Simulation summary

MgTaVIr3Sb3 [Cm] by DFT-r2SCAN -> shear elastic modulus 69 GPa, Young's modulus 182 GPa
Pb2ScSbO6 (lead scandium antimonate) [Pa-3, cubic] by DFT-r2SCAN -> calculated VBM–CBM gap 3.40 eV
Mn4BeB3 [Imm2, orthorhombic] by DFT-r2SCAN -> magnetic moment 1.14 μB per atom
MnGe3O8 [Cmmm], temperature: 300 by Boltzmann equation in r2SCAN (remark: without scattering by spins) -> isotropic average of the lattice thermal conductivity at room temperature at the r2SCAN level 40.1 W m-1 K-1, 300 K lattice thermal conductivity (LTC) in the lowest-κ direction from r2SCAN Boltzmann transport calculations 32.31 W m-1 K-1, ratio of maximum to minimum directional lattice thermal conductivity at room temperature from the Boltzmann transport equation with the r2SCAN functional 1.61
Ca3WO6 (tricalcium tungstate) [P2_1/c, monoclinic] by DFT-r2SCAN -> atomic volume 12.8 Å^3/atom; vs experiment: volume 12.91 Å³/atom (diffraction)
Y2Be2SiO7 [P-42_1m, tetragonal] by DFT-HSE06 -> calculated smallest direct band-gap energy Eg,dir 7.01 eV, calculated E_gap with SO coupling 7.00 eV
Lu3Au3Sb4 [I-43d] by PBEsol, at 300 K with vibrations -> V(300 K) from PBEsol including phonons 23.11 Å^3/atom
CaAs2O6 [C2/c, monoclinic] by DFT-r2SCAN -> atomic volume 15.1 Å^3/atom
Hf4Zr6Rh9AuPb2Bi8 [P-4, tetragonal] by DFT-r2SCAN -> atomic volume 22.0 Å^3/atom
Hf6WO6N6 [R-3, rhombohedral], (31-42) facet by DFT-r2SCAN -> specific surface energy 1.30 J/m²
Mg2NiO3 [P63/mmc] by r2SCAN+U -> volumetric mass density 4.64 g/cc, energy above the convex hull of competing phases 27 meV per atom
CdZnSb3As [P4_1, tetragonal] by DFT-HSE06 -> calculated smallest direct band-gap energy Eg,dir 0.98 eV
Si16C15N [I-43m, cubic] by DFT-r2SCAN -> atomic volume 10.2 Å^3/atom
Y2CF2 [P63mc] by DFT-HSE06 -> calculated smallest direct band-gap energy Eg,dir 1.92 eV
GaGe2Si2As [P3m1, trigonal] by DFT-r2SCAN -> atomic volume 21.8 Å^3/atom
HfW6O14 [P3, trigonal] by r2SCAN+U -> volumetric mass density 10.76 g/cc
SrZrN2 [R-3m], temperature: 300, bands: hse06, doping: 19 by Boltzmann transport with scattering in proportion to the density of states (r2SCAN's bands fitted to HSE06's, with spin-orbit coupling) -> S (ne = 10¹⁹ cm⁻³, T = 300 K, τ⁻¹ ∝ DOS) -221 μV/K, p-type Seebeck coefficient S (10¹⁹ cm⁻³, 300 K, DOS-proportional scattering) 180 μV/K
CaAl2 [P6/mmm, hexagonal] by r2SCAN+rVV10 -> magnetic moment 0.00 μB per atom
Ta2NbB2 [Cmmm, orthorhombic] by DFT-r2SCAN -> heat of formation -0.68 eV atom⁻¹
Y4GeSi3O14 [Pm, monoclinic], temperature: 300 by DFT-r2SCAN -> c-axis phonon thermal conductivity κph at room temperature (Boltzmann transport equation, r²SCAN meta-GGA) 6.84 W m-1 K-1
FeCo2Ni3Pt3 [C2, monoclinic], (001) facet by DFT-r2SCAN -> specific surface energy 1.85 J/m²
Sr4V4O11 [Pm, monoclinic] by r2SCAN+U -> atomic volume 12.4 Å^3/atom
Bi2O2ICl [Pmma], temperature: 300, mass of: Cl, mass: 126.9 by Boltzmann equation in r2SCAN+rVV10, with Cl's mass set to 126.9 -> κl,avg (300 K, BTE, r2SCAN, mass of one element modified) 2.73 W m-1 K-1, phonon thermal conductivity κph in the highest-κ direction at room temperature, from the Boltzmann equation with r2SCAN and a modified mass for one element 3.97 W m-1 K-1, smallest principal component of the lattice thermal conductivity tensor at room temperature from the Boltzmann transport equation with r²SCAN and a modified mass for one element 0.38 W m-1 K-1, lattice thermal conductivity anisotropy κ_max/κ_min at room temperature with one element's mass changed (BTE, r2SCAN) 10.32, direction-averaged κL at room temperature without isotope scattering (r2SCAN phonon BTE, modified atomic mass for one element) 2.74 W m-1 K-1, mean relative phonon linewidth at room temperature (BTE, r2SCAN, one element's mass changed) 3.90 %
HgGa2GeAs4 [I-4, tetragonal] by DFT-HSE06 -> heat of formation -0.21 eV atom⁻¹